| crystal | symmetry | system | measured | theory | mean atomic volume [Å3/atom] |
|---|---|---|---|---|---|
| Pb2SnSTe2 | P3m1 | - | - | CHGNet 0.3.0 (machine-learned potential) | 31.7 |
| Fr4ZnSb2 | R-3m | - | - | PET-MAD-S 1.6 (machine-learned potential) | 54.8 |
| ScRhCuAl | F-43m | - | - | OFR2 | 14.7 |
| Cd3Pt4Al | I4/mmm | - | - | r²SCAN | 16.4 |
| InSc2AlSb4 | R3m | - | - | SevenNet-0 (machine-learned potential) | 34.4 |
| L12 Pt3In | Pm-3m | - | volume = 15.86 Å³/atom (diffraction) | HSE06 | 16.1 |
| Hf4GeSi | I422 | - | - | r²SCAN | 18.9 |
| Cu2In3 | P-3m1 | - | - | N12 | 19.3 |
| Mo6RuCo | Pm-3 | - | - | optPBE-vdW | 15.2 |
| HfV2O | Cmmm | - | - | AM05 | 12.8 |
| Zn2TeSe | Cm | (001) biaxial strain, ε = +0.8% | - | r²SCAN | 30.1 |
| Hg5SSe3Te | Imm2 | - | - | PET-OMat-S (machine-learned potential) | 31.2 |
| scheelite calcium tungstate | - | +2% [001] uniaxial strain | unstrained CaWO4 (I41/a): volume = 13.02 Å³/atom (298 K, diffraction) | r²SCAN | 13.1 |
| AgGaO2 | I-42d | +1.2% uniaxial strain along [110] | unstrained AgGaO2 (Pna21): volume = 13.59 Å³/atom (293 K, diffraction) | HSE06 | 13.7 |
| aluminum selenide (Al2Se3) | Imm2 | - | Al2Se3 (Cc): volume = 24.63 Å³/atom (diffraction) | r²SCAN | 25.3 |
| CoCuAl2 | Imm2 | - | - | PBEsol | 12.1 |
| Na6S2Se | I4/mmm | - | - | r²SCAN | 23.9 |
| SnCd3Te4 | I-42m | - | - | r²SCAN | 37.9 |
| digallium pentatelluride (Ga2Te5) | I4/m | - | - | r²SCAN | 32.8 |
| β-MoNi4 | - | - | volume = 11.66 Å³/atom (diffraction) | HISS | 11.1 |
| KNa2VO8 | I-42m | - | - | PBEsol | 12.7 |
| GeSiC2 | P-4m2 | at p = 10 GPa | - | PBEsol | 10.6 |
| CsRbLi2S2 | P4mm | - | - | r²SCAN+D4 | 24.6 |
| CdSn2I3Br3 | Cm | - | - | LDA | 33.7 |